Simulation summary

Pd₂ZrLaSb₂, thin (112̄0)-oriented layer, roughly 9 angstroms thick, using the ordered phase's crystallographic axes, outermost lanthanum atoms replaced by lutetium; DFT (PBEsol); average nearest-neighbor distance 2.734 Å; out-of-plane distance between the outermost atoms 7.414 Å; substituent–host nearest-neighbor distance in the film 2.962 Å
CuIr₂Zr₂Hf [C2/m]; SevenNet-0 (machine-learned potential) (remark: doubtful: it relaxed to a cell whose proportions differ from the given one's by over 8%); formation enthalpy -0.6 eV per atom
ZrW2O8 [P-3m1]; rVV10 (remark: without LO-TO splitting); highest Γ-point phonon frequency 1002 cm-1; vs experimental value: ZrW2O8 (P213): highest zone-centre phonon = 1030 cm⁻¹ (powder, 298 K, Raman)
low-temperature CrI₃; HISS; calculated energy gap 1.9 eV; vs experimental value: CrI3 (R-3): optical gap = 1.5 eV (film, 1 layer, differential reflectance)
RhMg₂Ca₈, thin (001)-oriented layer, roughly 13 angstroms thick, using the ordered phase's crystallographic axes, outermost calcium atoms replaced by barium; TASK; workfunction 2.2 eV
PdHf₄ [I4/mmm], substitutional Mo impurity at the Hf site (13-fold site), sublattice concentration 1/20; DFT (PBEsol); average DOS within approximately ±0.4 eV of the Fermi level 0.996 states/eV per atom
Zr₆MgN [P1̄], neutral Zr self-interstitial, pure-element reservoirs, 24-atom supercell; PET-OMat-S (machine-learned potential); ΔEf 2.0 eV
NiPd₅GeSi₂ [Amm2]; DFT (r2SCAN); average DOS within approximately ±0.2 eV of the Fermi level 0.209 states/eV per atom
Bi2S3O12 [C2/c], Se substituting for S (site 1 of 2), 1 in 6; r2SCAN+D3(BJ)-ATM; calculated widest DOS gap near the Fermi level EF 4.638 eV; calculated ε(lowest unoccupied) − ε(highest occupied) 4.638 eV
Al₂PdPtBa(110) [Cmme], d_slab = 6.7 Å; HISS; calculated energy gap 0.0 eV
Mg2Si [Fm-3m], neutral Si vacancy, 48-atom cell; DFT (r2SCAN); average outward movement of the atoms coordinating the defect site -0.030 Å; maximum change in position of a host atom 0.030 Å
Zr₂Ti₃C₂N₃(100) [C2/m], d_slab = 17.9 Å; DFT (PBEsol); calculated energy gap 0.0 eV
Al₃Ni₂Ru₃Ti₂ [C2/m]; DFT (PBEsol) (remark: without LO-TO splitting); highest Γ-point phonon frequency 360 cm-1
SrBe2N2 [I4/mcm], (100) surface, 11.2 Å film; DFT (PBEsol); E_vac − E_VBM 4.9 eV
ordered Ga₀.₇Al₀.₃(100) [C2/m], d_slab = 7.4 Å; HSE12s; workfunction 4.2 eV
Al₂PdMn [P4/mmm]; PET-OMat-S (machine-learned potential) (remark: without LO-TO splitting); highest Γ-point phonon frequency 308 cm-1
Rh₃Ti₂(001) [I4/mmm], d_slab = 22.4 Å; DFT (PBEsol); average DOS within approximately ±0.2 eV of the Fermi level 0.690 states/eV per atom
AlIn₂VO₆ [R3], substitutional Co impurity at the vanadium site, sublattice concentration 1/4; DFT (PBEsol); average DOS within approximately ±0.4 eV of the Fermi level 0.349 states/eV per atom; spin polarization near the Fermi level 58.36 %; net spin magnetic moment per cell 7.984 μB; maximum site-projected spin moment 2.493 μB
GaLa₅Se₄(100) [I4/m], d_slab = 9.6 Å; HISS (remark: doubtful: it includes the strain energy of another functional's geometry); specific surface energy 0.9 J m-2
Rb₆AsBi [P6̄m2]; DFT (r2SCAN); formation enthalpy -0.4 eV per atom
alpha-V₂Cu₃O₈, substitutional C impurity at the O site (site 2 of 4), sublattice concentration 1/16; DFT (r2SCAN) (remark: doubtful: the moment doesn't fit the electron count, so bands are partly filled on this k-mesh); net spin magnetic moment per cell 3.862 μB; maximum site-projected spin moment 0.652 μB
V₂TiSe₆, 2D sheet; WC; average DOS within approximately ±0.4 eV of the Fermi level 0.472 states/eV per atom; spin polarization near the Fermi level 49.81 %; maximum site-projected spin moment 1.253 μB
PtB(112̄0) [P3̄m1], d_slab = 4.6 Å; DFT (r2SCAN) (remark: doubtful); workfunction 5.2 eV
Ga₃CuAu₄La₂ [P4̄m2], substitutional Pd impurity at the Au site (site 3 of 3), 12.5% Pd doping; HISS; average DOS within approximately ±0.4 eV of the Fermi level 0.452 states/eV per atom